Simulation summary

Within GGA-PBEsol, RbLiZnF6 (P312) (uniaxial [0001] strain of -0.75%) is found to have a lowest optical phonon at the zone centre (negative if imaginary) of 62.04 cm⁻¹.
Within MACE-MPA-0 (machine-learned potential), magnesium orthogermanate (I-42m) is found to have a shear modulus (Hill average) of 29.24 GPa, a Young's modulus (Hill average) of 77.93 GPa, an elastic constant C11 of 104.9 GPa, an elastic constant C12 of 65.20 GPa, an elastic constant C13 of 67.57 GPa and an elastic constant C33 of 89.95 GPa. Experimentally, Mg2GeO4 (spinel, Fd-3m) has a shear modulus of 110 GPa (single crystal, 298 K).
Within MS1, MgZnSe2 (Pmn21) (remark: doubtful: it relaxed to a cell whose proportions differ from the given one's by over 8%) is found to have a mean electron mass of 0.18 electron masses.
Within MACE-MPA-0 (machine-learned potential), GaSiP (R3m) is found to have an energy of formation of -0.3 eV per atom.
Within LAK, Ca4Al3GaO10 (C2/m) is found to have a computed band gap of 4.2 eV.
palladium ditelluride (P-3m1) (uniaxial [11-20] strain of +2%) was studied in WC, where its computed band gap equals 0.0 eV. When unstrained PdTe2 (P-3m1) is measured, the band gap is 0 eV (a metal, no gap).
Within DFT-LDA, tetragonal SiS2 (I-42d) (+1.6% biaxial strain in the (001) plane, other dimensions held) is found to have an energy relative to the unstrained cell of 2.020 meV/atom and a mean in-plane stress, positive in tension of 0.938 GPa.
Within GGA-PBEsol, LiYPdGe (F-43m) is found to have an elastic constant C44 of 56.60 GPa, a Poisson's ratio (Hill average) of 0.308, a longitudinal speed of sound in a polycrystal of 4.753 km/s, a transverse speed of sound in a polycrystal of 2.503 km/s and an elastic Debye temperature of 326.1 K.
Within r²SCAN, wurtzite beryllium monosulfide (P63mc) (biaxially strained by +0.75% in the (11-20) plane) is found to have an energy relative to the unstrained cell of 1.052 meV/atom and a mean in-plane stress, positive in tension of 1.657 GPa.
TiRh (Cmmm) was studied in r²SCAN, where its density equals 8.510 g/cm³, its mean distance to the nearest neighbour equals 2.640 Å, its lattice constant a equals 5.958 Å, its lattice constant b equals 6.747 Å, its lattice constant c equals 2.928 Å and its mean distance from the Rh site to its 13 nearest neighbours equals 2.801 Å. In experiments on TiRh (phase not stated), the density is 8.31 g/cm³.
Ba2SrSb2 (P-3m1) was studied in r²SCAN, where its volume equals 43 Å³ per atom.
copper monoxide (P3m1) was studied in PET-OMat-S (machine-learned potential) (remark: without LO-TO splitting), where its top optical phonon equals 452 cm⁻¹. In experiments on CuO (monoclinic tenorite, C2/c), the highest zone-centre phonon is 633.5 cm⁻¹ (powder, in situ Raman).
AlInV2O8 (C2/m) was studied in PET-OMAD-S (machine-learned potential), where its transverse speed of sound in a polycrystal equals 3.493 km/s and its elastic Debye temperature equals 503.2 K.
Within DFT-LDA, B20 cobalt monosilicide (P213) is found to have a volume of 10 Å³ per atom.
HfTaV2C4 (Cmmm) was studied in HSE, where its volume equals 10 Å³ per atom.
Within TASK, Rb3KTe2 (P-4m2) (remark: doubtful) is found to have a hole mass (harmonic mean over directions) of 3.290 m_e.
Within GW (G0W0@r2SCAN), Li2Tl2STe3 (C2) (biaxially strained by -0.5% in the (001) plane) is found to have a computed band gap of 1.5 eV.
MgZn4Te5 (I-4m2) was studied in GGA-PBEsol, where its elastic Debye temperature equals 212.0 K.
Within GGA-PBEsol, In2AlGa3Sb6 (P1) is found to have an elastic Debye temperature of 233.6 K.
Within HSE, In2AlAs2P (Cm) is found to have a computed band gap of 1.5 eV.
Within r²SCAN, aluminum orthoarsenate (F-43m) (remark: doubtful: two programs disagree under PBEsol) is found to have a volume of 20 Å³ per atom. As measured, AlAsO4 (P3121) has a volume of 13.66 Å³/atom (diffraction).
Within DFT-LDA, Cd2SeTe (I-42d) is found to have a lowest optical phonon at the zone centre (negative if imaginary) of 36.28 cm⁻¹.
Within DFT-LDA, HfZr3H8 (I4/mmm) is found to have a volume of 9 Å³ per atom.
Ag3AuSn2 (P-3m1) was studied in MS0, where its computed band gap equals 0.0 eV.
NiSnO3 (R3c) was studied in r²SCAN (remark: not the ground state), where its mean electron mass equals 0.29 electron masses.
YScGa2O4Se2 (I4mm) was studied in GGA-PBEsol, where its mean electron mass equals 0.23 electron masses.
Ni2AgSn2 (P3m1) was studied in r²SCAN, where its energy of formation equals -0.1 eV per atom.
Within PET-OMAD-S (machine-learned potential), CsK2InCl6 (R-3) is found to have an elastic constant C44 of 5.55 GPa, a highest zone-centre vibration of the computed cell of 261.8 cm⁻¹, an energy of mixing from K3InCl6 and Cs3InCl6 in the R-3 structure of 9.621 meV/atom, a Poisson's ratio (Hill average) of 0.336, a longitudinal speed of sound in a polycrystal of 2.896 km/s and a transverse speed of sound in a polycrystal of 1.439 km/s.
MgZn3Se4 (Pm) was studied in r2SCAN+D3(BJ)-ATM, where its lowest optical phonon at the zone centre (negative if imaginary) equals 51.79 cm⁻¹, its mean electronic relative permittivity equals 5.729 and its long-wavelength refractive index (mean over directions) equals 2.393.
Within HSE06+D3(BJ), ZnCdAl2Cl8 (P1) is found to have a shear modulus (Hill average) of 7.21 GPa, a Young's modulus (Hill average) of 17.58 GPa, a highest zone-centre vibration of the computed cell of 549.8 cm⁻¹, an energy of mixing from CdAlCl4 and ZnAlCl4 in the P-1 structure of -1.671 meV/atom and a Poisson's ratio (Hill average) of 0.220.
Within PBEsol on HSE06 bands+SOC, LiCa2NS (P4/mmm) is found to have an electron mobility at 300 K (mean over directions) of 73.70 cm²/(V s), an electron mobility at 300 K (in the basal plane) of 75.93 cm²/(V s) and an electron mobility at 300 K (along c) of 69.25 cm²/(V s).
KInTe2 (I4/mcm) was studied in HSE, where its computed smallest direct gap equals 1.975 eV.